Simulation summary

formula & space group & case & observed & functional & result \\
\hline
tetragonal YTaN$_2$O & P4mm & at a pressure of 2.5 GPa & YTaN2O (alloy, Pnma) at ambient pressure: band gap 2.1 eV (diffuse reflectance) & r²SCAN & computed smallest direct gap 1.663 eV \\
rhombohedral aluminum silicide Al$_6$Si$_5$ & R$\bar{3}$c & under uniaxial strain of -1% in the [0001] direction & - & MVS & computed smallest direct gap 1.324 eV \\
ZrPt2SSe5 & P3m1 & - & - & r²SCAN & computed smallest direct gap 0.916 eV \\
rhombohedral magnesium mercury zinc sulfide Mg$_3$HgZn$_3$S$_7$ & R3m & - & - & r²SCAN & computed smallest direct gap 1.655 eV \\
C10H18 & P21/c & - & - & HSE06+D3 & computed smallest direct gap 7.540 eV \\
orthorhombic yttrium tantalum sulfide Y$_3$TaS$_7$ & Cmcm & - & - & r2SCANh & computed smallest direct gap 1.643 eV \\
rhombohedral SrZnSi$_2$O$_6$ & R$\bar{3}$ & with the lattice vectors of SrZnC$_2$O$_6$ & - & LDA & computed smallest direct gap 4.346 eV \\
monoclinic Cd$_2$SnSe$_3$S & Cm & under uniaxial strain of +1.2% in the [001] direction & - & HSE06 & computed smallest direct gap 2.166 eV; hole mass (harmonic mean over directions) 0.466 m_e; energy relative to the unstrained cell 0.276 meV/atom; uniaxial stress, positive in tension 0.373 GPa \\
Cd3Pb3S2Se4 & P3m1 & - & - & HSE06 & computed smallest direct gap 2.106 eV; hole mass (harmonic mean over directions) 1.027 m_e \\
trigonal BaMgAg$_2$V$_2$O$_8$ & P$\bar{3}$ & - & - & HSE06 & computed smallest direct gap 4.660 eV \\
orthorhombic lanthanum aluminum oxide LaAlO$_3$ & Imma & with the lattice vectors of LaVO$_3$ & unstrained LaAlO3 (R-3c): band gap 5.6 eV (single crystal, optical measurement) & PBEsol & computed smallest direct gap 3.797 eV \\
Y4Ti3O12 & R-3 & on the lattice of La4Ti3O12 & - & HSE06 & computed smallest direct gap 4.153 eV \\
monoclinic C$_3$H$_5$AuClN & P2$_1$/m & at a pressure of 0.5 GPa & - & optB88-vdW & computed smallest direct gap 3.515 eV \\
trigonal NaCuBrI & P3m1 & - & - & GW (G0W0 from HSE06) & computed smallest direct gap 3.352 eV \\
monoclinic ordered In$_{0.4}$Ga$_{0.6}$P & Cm & - & In0.4Ga0.6P (alloy, F-43m): optical gap 1.85 eV (continuous film 3-3.5 nm thick on GaP(111), made by In ion implantation and annealing, optical absorption edge extrapolation) & PBEsol & computed smallest direct gap 1.111 eV \\
rhombohedral intermetallic Ca$_3$Bi$_2$ & R$\bar{3}$c & with the lattice vectors of Sr$_3$Bi$_2$ & - & HSE06 & computed smallest direct gap 0.879 eV \\
rhombohedral GeSb$_2$Te$_4$ & R3m & under uniaxial strain of -1.2% in the [11$\bar{2}$0] direction & - & r2SCAN+rVV10 & computed smallest direct gap 0.283 eV \\
orthorhombic AsF$_3$ & Ama2 & - & - & HSE06+D3 & computed smallest direct gap 7.125 eV; median energy of the optical transitions 11.71 eV \\
orthorhombic SiN & Pnnm & at a pressure of 8 GPa & - & r2SCAN+SOC & computed smallest direct gap 2.475 eV \\
orthorhombic barium lutetium oxide Ba$_2$Lu$_2$O$_5$ & Ima2 & +1.5% equibiaxial strain in (100) & - & HSE06 & computed smallest direct gap 3.903 eV \\
tetragonal strontium calcium titanium oxide SrCaTi$_2$O$_6$ & P4/mmm & with the lattice vectors of SrCaHf$_2$O$_6$ & - & LDA & computed smallest direct gap 1.695 eV \\
orthorhombic zinc telluride ZnTe & Pnma & - & ZnTe (F-43m): band gap 2.26 eV (298 K) & HSE06 & computed smallest direct gap 2.398 eV \\
L21 TiFe$_2$Si & - & with the lattice vectors of TiFe$_2$Ge & TiFe2Si (full Heusler L2_1, Fm-3m): band gap 0.4 eV (film, 300 K, optical absorption) & r²SCAN & computed smallest direct gap 0.762 eV \\
monoclinic C$_6$H$_7$NO$_3$ & P2$_1$/m & - & - & SG4 & computed smallest direct gap 3.599 eV \\